DFT results

According to HSE06, the hafnium titanium niobium nitride HfTi2NbN4 (Pmm2, orthorhombic) (keeping the HfZr2NbN4 lattice) has a calculated Eg of 0.00 eV.
At the HSE06 level, Na2GeMoN4 (I-4) shows a calculated Eg of 2.93 eV.
At the HSE06+D3(BJ) level, Sn3TiS6Te2 (P3m1, trigonal) (-4.5% [11-20] uniaxial strain) shows a calculated Eg of 0.00 eV.
At the HSE06 level, chalcopyrite CdGeP2 ((001) in-plane biaxial strain of -1%) shows a calculated Eg of 1.76 eV. As measured, unstrained CdGeP2 (I-42d) has a band gap of 1.8 eV (0 K).
At the DD-RSH-CAM level, the cesium yttrium tin chloride CsYSnCl6 (P312, trigonal) (-2.25% equibiaxial strain in (0001), other strain components zero) shows a calculated Eg of 6.41 eV.
According to GGA-PBEsol, Zn5MgS3Se3 (P3m1, trigonal) ((0001) in-plane biaxial strain of -1.2%) has a calculated Eg of 1.60 eV.
At the r²SCAN+SOC level, SrCaZnAs2 (Cmc21) shows a calculated Eg of 1.05 eV.
According to HSE06, the magnesium cobalt manganese oxide MgCo3Mn6O16 (P3m1, trigonal) (remark: not the ground state; doubtful: the cells may be in different spin or electronic states, so their differences needn't come from the stated change) has a calculated Eg of 1.52 eV.
According to HSE06, the lithium indium gallium sulfide Li2InGaS4 (I-4, tetragonal) (at a pressure of 8 GPa) has a calculated Eg of 4.13 eV.
According to HSE06, BaMg2Ag2 intermetallic (I4/mmm, tetragonal) has a calculated Eg of 0.00 eV.
At the LDA level, Ta4Nb2Mo3W3 intermetallic (I4/mmm, tetragonal) shows a calculated Eg of 0.00 eV.
At the WC level, Zn3HgSeTeS2 (Pmm2, orthorhombic) (remark: doubtful: the result may owe much to the strain of another method's geometry) shows a calculated Eg of 0.00 eV.
According to HSE06, Ga7As6Bi (I-4m2, tetragonal) has a calculated Eg of 0.47 eV.
At the LDA level, InGeTe3 (R-3, rhombohedral) shows a calculated Eg of 0.45 eV.
According to GGA-PBEsol, AlCdSbTe (R3m, rhombohedral) has a calculated Eg of 0.96 eV.
At the HSE06 level, BaAg3Si (R3m) shows a calculated Eg of 0.00 eV.
According to HSE06+D3(BJ), ZrTe2S6 (C2/m, monoclinic) (-3% equibiaxial strain in (001), other strain components zero) has a calculated Eg of 0.98 eV.
According to r²SCAN, the strontium titanium tin oxide Sr2TiSnO6 (I4/m, tetragonal) has a calculated Eg of 3.60 eV.
According to DD-PBE0, Sc2InN3 (P-3m1) (+1% uniaxial strain along [0001], other dimensions held) has a calculated Eg of 1.69 eV.
At the r²SCAN+SOC level, Ca2HfZr3Ir4 intermetallic (C222, orthorhombic) shows a calculated Eg of 0.00 eV.
According to LDA, MgPtPdAl intermetallic (F-43m, cubic) has a calculated Eg of 0.00 eV.
At the sX-LDA level, Hf2RuCu (Fm-3m) shows a calculated Eg of 0.00 eV.
According to HSE06, Al4P3Bi (R3m) has a calculated Eg of 0.00 eV.
According to SCAN+rVV10, the silver aluminum telluride AgAlTe2 (Pmn2_1, orthorhombic) has a calculated Eg of 0.15 eV. When AgAlTe2 (I-42d) is measured, the band gap is 2.27 eV (300 K, room-temperature measurement quoted from Tell et al.).